Computed values

1. rock-salt MgSe (Fm-3m), at 1.5 GPa: GGA-PBEsol lattice constant a 5.410 Å, ρ_calc 4.333 g/cm^3, average nearest-neighbor distance 2.705 Å, distance from magnesium to the closest atom in its first coordination shell 2.705 Å, longest Mg bond length in the first coordination shell 2.705 Å, volumetric change -2.180 %; vs expt.: MgSe (rock salt, Fm-3m) at ambient pressure: a = 5.462 Å, density 4.21 g/cm³
2. NiAs-type SnCu (P6_3/mmc, no. 194), uniaxially strained by +1% along [0001]: GGA-PBEsol lattice constant a 4.107 Å, c 5.030 Å, ρ_calc 8.237 g/cm^3, average nearest-neighbor distance 2.600 Å, distance from tin to the closest atom in its first coordination shell 2.684 Å, longest Sn bond length in the first coordination shell 2.684 Å; vs expt.: unstrained SnCu (P63/mmc): a = 4.19, c = 5.086 Å (diffraction)
3. Ti2VCN2 (I4mm, no. 107): r²SCAN lattice constant a 2.978 Å, c 12.69 Å, ρ_calc 5.509 g/cm^3, average nearest-neighbor distance 2.072 Å
4. MoPt (Pmma), +1.5% biaxial strain in the (010) plane: GGA-PBEsol lattice constant a 4.521 Å, lattice parameter b 2.698 Å, c 4.986 Å, ρ_calc 15.89 g/cm^3, average nearest-neighbor distance 2.698 Å, distance from platinum to the closest atom in its first coordination shell 2.698 Å; vs expt.: MoPt (Pmma): a = 4.475, b = 2.729, c = 4.914 Å (on the paper's own axes); unstrained MoPt (phase not stated): density 15.7 g/cm³ (approximate)
5. clausthalite (lead selenide), at a pressure of 2 GPa: GGA-PBEsol lattice constant a 6.034 Å, ρ_calc 8.653 g/cm^3, average nearest-neighbor distance 3.017 Å, distance from selenium to the closest atom in its first coordination shell 3.017 Å, longest Se bond length in the first coordination shell 3.017 Å, volumetric change -3.394 %; vs expt.: PbSe (Fm-3m) at ambient pressure: a = 6.15 Å (300 K); PbSe (rock-salt, Fm-3m) at ambient pressure: density 8.27 g/cm³
6. rock-salt lanthanum antimonide: GGA-PBEsol lattice constant a 6.452 Å, ρ_calc 6.447 g/cm^3, average nearest-neighbor distance 3.226 Å; vs expt.: a = 6.488 Å (NaCl type)
7. Ga2AlP2As (I-4m2, no. 119): GGA-PBEsol lattice constant a 3.911 Å, c 16.52 Å, ρ_calc 3.986 g/cm^3, average nearest-neighbor distance 2.382 Å
8. CrB-type niobium monoboride, uniaxially strained by -1% along [010]: GGA-PBEsol lattice constant a 3.285 Å, lattice parameter b 8.603 Å, c 3.157 Å, ρ_calc 7.722 g/cm^3, average nearest-neighbor distance 2.138 Å, distance from boron to the closest atom in its first coordination shell 1.879 Å; vs expt.: NbB (Cmcm): a = 3.298, b = 8.724, c = 3.166 Å (diffraction, on the paper's own axes); unstrained NbB (Cmcm): density 7.5 g/cm³
9. Li3Sb (Fm-3m): GGA-PBEsol lattice constant a 6.492 Å, ρ_calc 3.461 g/cm^3, average nearest-neighbor distance 2.811 Å; vs expt.: a = 6.576 Å, density 3.34 g/cm³ (β, X-ray density)
10. NiSi3P4 (I-42m, no. 121): r²SCAN lattice constant a 5.163 Å, c 10.36 Å, ρ_calc 3.209 g/cm^3, average nearest-neighbor distance 2.194 Å, distance from nickel to the closest atom in its first coordination shell 2.150 Å, longest Ni bond length in the first coordination shell 2.150 Å; vs expt.: a = 5.16, c = 10.35 Å
11. Rb2PtC2 (P-3m1, no. 164): GGA-PBEsol lattice constant a 5.350 Å, c 5.189 Å, ρ_calc 5.035 g/cm^3, average nearest-neighbor distance 2.156 Å, distance from platinum to the closest atom in its first coordination shell 1.956 Å, longest Pt bond length in the first coordination shell 1.956 Å; vs expt.: a = 5.369, c = 5.224 Å (diffraction)
12. alpha-magnesium hydride: GGA-PBEsol lattice constant a 4.469 Å, c 3.005 Å, ρ_calc 1.456 g/cm^3, average nearest-neighbor distance 1.925 Å, average bond length from H to its 3 closest atoms 1.938 Å; vs expt.: a = 4.503, c = 3.012 Å (α, rutile type), density 1.45 g/cm³ (tetragonal, 298 K)